First-principles data

With PBE, we obtain for Hg5In2Te8 (P-4m2) a volume of 38.0 Å³ per atom.
With r2SCAN+rVV10, we obtain for ThNi2H2 (P6/mmm) a volume of 11.2 Å³ per atom. Measurements on it find a volume of 10.25 Å³/atom (diffraction).
With r2SCAN, we obtain for CsAu(IO3)4 (I-4) a volume of 20.4 Å³ per atom. Measurements on CsAu(IO3)4 (C2) find a volume of 17.16 Å³/atom (293 K, diffraction).
Calculations on Li2BaI4 (Cccm) with r2SCAN+rVV10 yield a volume of 36.8 Å³ per atom.